Computed values

* iridium (Ir), (001) surface, 15.3-Å-thick slab: optB86b-vdW work function φ 5.8 eV [lab value: work function 5.67 eV (fcc, single crystal, (001) face)]
* TiNbB4 (space group Immm, No. 71): WC DOS within ~0.4 eV of EF 0.242 states/eV per atom
* Sc2Ni2Sn (space group P4/mbm), (100) surface, 7.1 Å film: PBE work function φ 3.5 eV
* BaNCSCl (space group P21/m, No. 11), (010) surface, 4.6-Å-thick slab: PBE0@PBE theoretical minimum direct band gap 6.094 eV
* GaAl2PAs2 (space group P3m1, No. 156), (11-20) surface, 5.9-Å-thick slab: HSE06@PBE theoretical Eg 1.0 eV
* HgBa2CuO4 (space group P4/mmm, No. 123), neutral antisite Cu on the Hg sublattice, 32 atoms per supercell: PBEsol (remark: doubtful) DOS within ~0.4 eV of EF 0.231 states/eV per atom
* HfSiO4 (space group Cmmm): PBEsol (remark: doubtful: it includes the strain energy of another functional's geometry) formation energy per atom -3.1 eV per atom [lab value: HfSiO4 (I41/amd): formation enthalpy -2050 kJ/mol (powder, 298 K, drop solution calorimetry)]
* KSbO2 (space group C2/c), (001) surface, 6.9 Å film: HSE06 electron affinity χ 2.3 eV
* hcp zirconium, (0001) surface, 10.2-Å-thick slab: LDA work function φ 4.6 eV [lab value: Zr (P63/mmc): work function 4.05 eV (thermionic)]
* HfZrC2 (space group Pmmn), neutral C vacancy (next to 2 Hf and 4 Zr), 32-atom cell, from the pure elements: PBE (remark: doubtful: it includes the strain energy of another functional's geometry) defect formation energy 1.3 eV
* CaAg (space group Cmcm, No. 63), neutral Ag monovacancy, 24 atoms per supercell: r2SCAN average outward displacement of the defect's nearest neighbors 0.004 angstrom, displacement d_max of the most displaced host atom 0.066 angstrom
* 3C-silicon carbide (space group F-43m, No. 216), (110) surface, slab thickness 6.2 Å, H-passivated: PBE surface energy referenced to the bulk and molecular H2 -0.113 J m⁻²
* CdHgZn3S5 (space group R3m, No. 160): Stillinger-Weber (force field) bulk modulus B0 84 GPa
* TaMoS2Se2 (space group P3m1, No. 156): optB88-vdW (remark: doubtful) DOS within ~0.4 eV of EF 0.361 states/eV per atom
* InGaS3 (space group R3c, No. 161), (11-20) surface, 12.7-Å-thick slab: PBEsol+D3 (remark: doubtful: the cells may differ in a second way, such as a distortion that only some of them made, so their differences needn't come from the stated change) electron affinity χ 5.1 eV
* K6Si2O7 (space group P21/c, No. 14): r2SCAN lattice parameter along the a axis 6.436 angstrom, b 8.871 angstrom, lattice constant c 10.85 angstrom